Simulation summary

| Formula | Symmetry | Case | Method | Remark | Result | expt. |
|---|---|---|---|---|---|---|
| Si3C5 | P-43m | - | DFT-PBEsol | - | lowest zone-centre optic mode frequency (negative when imaginary) 372.5 1/cm | - |
| W2Pt | Fm-3m | in the W2Ni lattice | DFT (LDA) | without LO-TO splitting | maximum zone-center phonon frequency (no LO-TO splitting) 205 1/cm | - |
| BaIr2P2 | I4/mmm | - | PET-MAD-S 1.6 (machine-learned potential) | - | cell volume per atom 20.1 A^3/atom | volume = 19.58 Å³/atom (diffraction) |
| MgHfSi2O7 | C2 | +1.2% equibiaxial strain in (010) | r2SCAN+D3(BJ)-ATM | doubtful | directionally averaged hole effective mass (harmonic mean) 2.493 m0 | - |
| Fe2SeS | P-6m2 | in the Ti2SeS lattice | HSE03 | - | computed band gap 0.00 eV | - |
| iridium monosilicide | P2_13 | - | DFT (LDA) | - | cell volume per atom 13.1 A^3/atom | IrSi (Pnma): volume = 13.99 Å³/atom (diffraction) |
| CoPt3Cu2 | P3m1 | -1.5% equibiaxial strain in (11-20) | EAM (force field) | - | strain energy E_s 4.997 meV/atom; avg. in-plane stress (+ = tension) -4.079 GPa | - |
| HfPbO4 | P-4m2 | in the HfZrO4 lattice | DFT-r2SCAN | - | computed direct band gap 1.546 eV | - |
| zircon lutetium vanadate | - | - | r2SCAN+rVV10 | - | electron effective mass 1.19 m0 | - |
| TiSiO4 | P21 | - | optB86b-vdW | doubtful | electron effective mass 2.29 m0 | - |
| SnSb2S2Te2 | - | sheet | revPBE | doubtful: the k-points may have missed a band edge, or a crossing of bands | computed band gap 0.26 eV | - |
| BaCaTi2O6 | P4/mmm | - | DFT-r2SCAN | - | computed direct band gap 2.486 eV | - |
| IrCo | R-3m | - | PW91 | not the ground state | net magnetic moment μ 0.75 μB per atom | - |
| ZnGa6SiN8 | P-42m | - | HSE06@PBE | - | computed direct band gap 3.125 eV | - |
| Li6LaYBi4 | P2/m | - | DFT-PBE | - | computed band gap 0.00 eV | - |
| MgB2ZrO6 | R-3 | on the lattice of MgB2TiO6 | DFT-PBEsol | - | ε(0) 13.6 | - |